## K$_{3}$ZnH$_{5}$ (No. 140), (001)-plane biaxial strain: -0.75%
PBEsol results
unit cell dimension a: 7.292 Å
unit-cell parameter c: 11.04 Å
calculated density: 2.123 g/cc
average nearest-neighbour interatomic distance: 2.113 Å
shortest bond length from H to its first coordination sphere: 1.643 Å
largest H–ligand distance in the first coordination shell: 2.761 Å
lab value: unstrained K3ZnH5 (I4/mcm): a = 7.582, c = 11.167 Å (diffraction)

## MnFePtNi (Pmmm), +3% biaxial strain in the (010) plane
PBEsol results
remark: not the ground state
largest Pt–ligand distance in the first coordination shell: 2.657 Å
out-of-plane strain ε$_{⊥}$ for the (010) orientation: -3.387 %